PBEsol run on hcp Re (P63/mmc), under biaxial strain of +1.5% in the (10-10) plane finished: lowest ω_opt(Γ) (< 0 if imaginary) = 66.01 cm^-1, electron-phonon coupling constant λ = 0.773, electronic mean free path ℓ at room temperature = 5.020 nm [measured: unstrained Re (P63/mmc): electron–phonon coupling constant = 0.46 (by McMillan's formula)]
r2SCAN run on Al1 In1 O3 (R3m), under biaxial strain of -2.4% in the (0001) plane (remark: doubtful) finished: hole effective mass (harmonic mean over directions) = 1.398 mₑ
PBEsol run on Cs3BrCl2 (P-3m1) finished: transverse sound velocity vt of the polycrystalline aggregate = 1.515 km s⁻¹, Debye temperature from elastic constants = 152.8 K
r2SCAN run on Ag1 Al3 (I4/mmm) finished: volume per atom = 17 Å3/atom
MS2 run on Bi1 K1 Mg1 (P4/nmm) finished: volume per atom = 34 Å3/atom
LDA run on Ag2 Sn1 Y1 (Fm-3m), keeping the YPd2Sn lattice finished: DOS within ~0.2 eV of EF = 0.288 states/eV per atom
PET-OMAD-S (machine-learned potential) run on rock-salt CaO (Fm-3m) (remark: without LO-TO splitting) finished: top zone-centre optical mode = 269 cm^-1 [measured: highest zone-centre phonon = 311 cm⁻¹]
PBEsol run on rocksalt BaTe finished: elastic stiffness constant C44 = 11.03 GPa, Poisson's ratio (Voigt–Reuss–Hill average) = 0.266, longitudinal sound velocity vl (polycrystalline) = 3.270 km s⁻¹, transverse sound velocity vt of the polycrystalline aggregate = 1.846 km s⁻¹, Debye temperature from elastic constants = 175.9 K
r2SCAN run on ordered Al0.5Ga0.5N (R-3m) finished: me* = 0.33 mₑ
PBE run on AlB2-type YB2 (P6/mmm) finished: DOS within ~0.2 eV of EF = 0.323 states/eV per atom, avg. Fermi velocity vF = 6.043 10⁵ m/s
PBEsol run on TiSi2C3 (I-4m2) finished: elastic stiffness constant C33 = 326.9 GPa, elastic stiffness constant C44 = 66.17 GPa, Poisson's ratio (Voigt–Reuss–Hill average) = 0.320, longitudinal sound velocity vl (polycrystalline) = 9.440 km s⁻¹, transverse sound velocity vt of the polycrystalline aggregate = 4.855 km s⁻¹, Debye temperature from elastic constants = 723.8 K
PBEsol run on B1 Ga1 N1 P1 (P3m1), under biaxial strain of +1.5% in the (0001) plane finished: volume per atom = 12 Å3/atom
r2SCAN run on rhombohedral BaTiO3 (R3m), +0.5% biaxial strain in the (0001) plane finished: lattice parameter along the a axis = 5.706 angstrom, c = 6.972 angstrom, mass density = 5.909 g/cm^3, average nearest-neighbor distance ⟨dNN⟩ = 2.065 angstrom, shortest bond length from O to its first coordination sphere = 1.886 angstrom, longest O–neighbour distance in the first coordination sphere = 1.886 angstrom [measured: unstrained BaTiO3 (P4mm): density = 5800 kg/m³ (literature input to plate model); unstrained BaTiO3 (R3m): a = 5.655, c = 6.953 Å (diffraction)]
PBEsol run on Al1 B1 N2 (R3m), under biaxial strain of -2% in the (11-20) plane finished: lattice parameter along the a axis = 2.814 angstrom, c = 13.74 angstrom, mass density = 3.421 g/cm^3, average nearest-neighbor distance ⟨dNN⟩ = 1.613 angstrom, shortest bond length from Al to its first coordination sphere = 1.788 angstrom, longest Al–neighbour distance in the first coordination sphere = 1.849 angstrom
LDA run on ordered Ga0.5Al0.5P (P-4m2) (remark: doubtful) finished: me* = 0.40 mₑ
PBEsol run on Ag1 Cu2 Sn1 (P-6m2) finished: DOS within ~0.2 eV of EF = 0.409 states/eV per atom, avg. Fermi velocity vF = 9.490 10⁵ m/s, elastic stiffness constant C11 = 101.2 GPa, elastic stiffness constant C12 = 109.0 GPa, elastic stiffness constant C13 = 75.29 GPa, elastic stiffness constant C33 = 154.6 GPa
PBEsol run on ordered Mg0.5Zn0.5O (R-3m), uniaxial [1-100] strain of +1.6%, laterally clamped finished: strain-induced change in total energy = 1.850 meV atom⁻¹, σ_uniaxial (tensile > 0) = 4.754 GPa
SevenNet-0 (machine-learned potential) run on Ni1 Ru1 Si2 Zr1 (I-4m2) finished: elastic stiffness constant C44 = 42.57 GPa, Poisson's ratio (Voigt–Reuss–Hill average) = 0.386, longitudinal sound velocity vl (polycrystalline) = 5.749 km s⁻¹, transverse sound velocity vt of the polycrystalline aggregate = 2.476 km s⁻¹, Debye temperature from elastic constants = 339.1 K
PBEsol run on TaMo (Pm-3m), 1 + 1 superlattice finished: volume per atom = 16 Å3/atom
PET-OMAD-S (machine-learned potential) run on Al1 In2 P2 Sb1 (P3m1) finished: Voigt–Reuss–Hill shear modulus = 24.22 GPa, VRH Young's modulus = 63.90 GPa, elastic stiffness constant C11 = 91.36 GPa, elastic stiffness constant C12 = 44.72 GPa, elastic stiffness constant C13 = 35.53 GPa, elastic stiffness constant C33 = 117.7 GPa
rSCAN run on O1 Zn1 (F-43m), under biaxial strain of +3% in the (111) plane finished: theoretical electronic band gap = 1.0 eV [measured: unstrained O1 Zn1 (zinc blende, F-43m): band gap = 3.27 eV]
MEAM (force field) run on fcc Ca (Fm-3m), -1.5% biaxial strain in the (001) plane finished: strain-induced change in total energy = 1.213 meV atom⁻¹, average in-plane normal stress (+ tensile, − compressive) = -0.309 GPa
HSE06@PBE run on CsAu3Te2 (P-3m1) finished: theoretical electronic band gap = 2.7 eV
PBEsol run on CuAu-ordered In0.5Ga0.5P finished: compression modulus = 75 GPa
PBEsol run on Sb1 Te2 Tl1 (R-3m) finished: mass density = 7.453 g/cm^3, average nearest-neighbor distance ⟨dNN⟩ = 3.133 angstrom, lattice parameter along the a axis = 4.418 angstrom, c = 22.98 angstrom, average nearest-neighbor distance at the 6-coordinate Tl site = 3.316 angstrom [measured: density = 7.34 g/cm³ (X-ray density), a = 4.439, c = 23.2 Å (F5_1)]
GW (G₀W₀@PBE) run on As1 K1 Sn1 (P63mc) (remark: doubtful: the step to a band edge, which was taken from another method's bands, may not hold here) finished: theoretical electronic band gap = 0.8 eV [measured: band gap = 0.65 eV (powder, diffuse reflectance)]
LDA run on ordered Ga0.5Al0.5Sb (R-3m) finished: DOS within ~0.2 eV of EF = 0.530 states/eV per atom, avg. Fermi velocity vF = 9.093 10⁵ m/s
vdW-DF-C09 run on Ti2Cd (I4/mmm), +1.6% biaxial strain in the (001) plane finished: DOS within ~0.2 eV of EF = 0.702 states/eV per atom, avg. Fermi velocity vF = 2.627 10⁵ m/s, strain-induced change in total energy = 4.229 meV atom⁻¹, average in-plane normal stress (+ tensile, − compressive) = 2.215 GPa
PBEsol run on Al3 Cu2 (P-3m1), under biaxial strain of -1% in the (0001) plane finished: ρ × λ parallel to the c axis = 14.62 10⁻¹⁶ Ω m², strain-induced change in total energy = 2.517 meV atom⁻¹, average in-plane normal stress (+ tensile, − compressive) = -2.836 GPa
r2SCAN run on Al4 Sr1 (I4/mmm) finished: DOS within ~0.2 eV of EF = 0.230 states/eV per atom
PBEsol run on As1 B1 Ga1 Sb1 (R3m), under biaxial strain of +0.8% in the (0001) plane finished: compression modulus = 78 GPa
PBEsol run on Ni1 Ru1 Si2 (P4/mmm) finished: compression modulus = 237 GPa